Formula, Space group, Case, Theory, Remark, Result, experiment
CaPtN, P4_2/mmc, (110)-plane biaxial strain: +1.5%, r²SCAN, -, length of lattice vector a 3.782 Å; c-axis length 7.158 Å; density ρ 8.087 g/cc; mean nearest-neighbor separation 2.128 Å; smallest first-neighbour distance of nitrogen 1.891 Å; largest N–ligand distance in the first coordination shell 1.891 Å, -
BiSeBr, P21/m, +1.12% shear strain between [010] and [100], B3LYP, -, calculated Eg^dir 2.673 eV, "BiSeBr (Pnma): smallest direct gap = 1.54 eV (film, room-temperature photoluminescence peak)"
CdY2O4, Cmcm, -, r²SCAN, -, mean atomic volume 13.9 Å3/atom, -
ordered Na0.5Li0.5CuS, Imm2, -, r2SCAN+D3(BJ), -, calculated electronic band gap 1.07 eV, -
antifluorite dimagnesium germanide, -, -, HISS, -, wavenumber of the lowest-lying optical phonon at the Brillouin zone centre (negative if imaginary) 220.7 cm⁻¹, -
CsRbPdCl4, Pmmm, -, WC, -, wavenumber of the lowest-lying optical phonon at the Brillouin zone centre (negative if imaginary) 55.26 cm⁻¹, -
ScAg2Ga2, I4/mmm, -, PBEsol, doubtful: the cell is unstable against strain in DFT, c11 60.42 GPa; c12 140.2 GPa; c13 86.86 GPa; c33 136.9 GPa; c44 26.98 GPa, -
Ti3PtCo2, P4/mmm, -, PET-OMat-S (machine-learned potential), -, formation energy -0.55 eV atom⁻¹, -
ordered Mg0.5Zn0.5In2O4, R3m, -, PBEsol, -, G_VRH 56.48 GPa; Young's modulus E in the Hill approximation 150.4 GPa; c11 244.7 GPa; c12 116.4 GPa; c13 100.9 GPa, -
ordered In0.4Al0.4Ga0.2P0.8As0.2, Imm2, -, r2SCAN+D3(BJ), -, mean atomic volume 22.6 Å3/atom, -
HfCrAg, P4/nmm, cell parameters taken from HfNbAg, BLYP, -, density of states within about 0.2 eV of the Fermi energy 0.963 states/eV per atom, -
Zr6CdGa, Pm-3, -, TM, -, mean atomic volume 21.1 Å3/atom, -
ordered Cd0.25Hg0.25Zn0.5Te, R3m, -, r²SCAN, -, length of lattice vector a 4.478 Å; c-axis length 44.10 Å; density ρ 6.207 g/cc; mean nearest-neighbor separation 2.712 Å, -
CsRb2ReO4, I-4, (001)-plane biaxial strain: +1.6%, r²SCAN, -, strain perpendicular to the (001) plane -2.532 %, -
VMnIrNi, Pmmm, "+2% uniaxial strain along [100], other dimensions held", PBEsol, doubtful; without LO-TO splitting, maximum zone-center phonon frequency (no LO-TO splitting) 256 cm⁻¹, -
YLu3Zr2P6, Amm2, -, r²SCAN, -, mean atomic volume 20.3 Å3/atom, -
AlB4P4Sb, Imm2, -, PET-OMAD-S (machine-learned potential), -, mean atomic volume 14.3 Å3/atom, -
Ta3Pd2, I4/mmm, -, EAM (force field), -, c44 82.58 GPa; Hill-averaged Poisson ratio 0.366, -
Zr4InO2S, P-6m2, -, r2SCAN+D3(BJ)-ATM, -, density of states within about 0.2 eV of the Fermi energy 0.509 states/eV per atom, -
Fr2BaSrF6, Fm-3m, -, DD-r2SCANH, -, calculated electronic band gap 10.46 eV, -
ordered Ba2Mg0.5Cd0.5Bi2, Cm, -, AM05, doubtful: it includes the strain energy of another functional's geometry, ΔE_mix vs. Cmc21 Ba2MgBi2 and Cmc21 Ba2CdBi2 0.197 meV atom⁻¹, -
NbTi3Sb2P2, P3m1, +1.5% axial strain in the [0001] direction, PET-OMat-S (machine-learned potential), -, mean atomic volume 18.4 Å3/atom, -
Na2TlTaSe4, I-42m, -, TM, -, formation energy -0.83 eV atom⁻¹, -
Ti3NiN, Cmcm, -, r²SCAN, -, density ρ 5.669 g/cc; mean nearest-neighbor separation 2.168 Å; length of lattice vector a 3.023 Å; unit-cell edge length b 10.34 Å; c-axis length 8.104 Å; mean distance d_avg of the 2 nearest atoms from the Ti site 2.089 Å, -
ordered InSb0.25P0.75, Cm, -, GFN1-xTB (tight binding), -, mean atomic volume 28.2 Å3/atom, -
Ir3Ru, P4/mmm, -, r²SCAN, -, in-plane ρ0 × λ (⊥ c) 3.916 10⁻¹⁶ Ω m²; ρλ figure of merit for c-axis transport 4.400 10⁻¹⁶ Ω m², -
Ti4InC2S, P-6m2, -, PBEsol, without LO-TO splitting, maximum zone-center phonon frequency (no LO-TO splitting) 640 cm⁻¹, -
Ca3Zn2Ga, P4/mmm, (100)-plane biaxial strain: -0.5%, HSE06, -, density of states within about 0.2 eV of the Fermi energy 0.496 states/eV per atom; strain energy 0.275 meV atom⁻¹; mean in-plane stress σ∥ (positive = tensile) -0.286 GPa, -
Rb4OBrI, I4mm, -, r2SCAN+D3(BJ)-ATM, doubtful, one-third of the trace of the high-frequency dielectric tensor 2.694; directionally averaged long-wavelength refractive index 1.641, -
TaWMoP3, R3, -, LAK, -, mean atomic volume 15.2 Å3/atom, -
CdAlSbSe, R3m, (0001)-plane biaxial strain: -3%, MS2, -, mean atomic volume 27.5 Å3/atom, -
Mg2NaAlTe4, I-42m, -, PBEsol, -, calculated Eg^dir 2.153 eV, -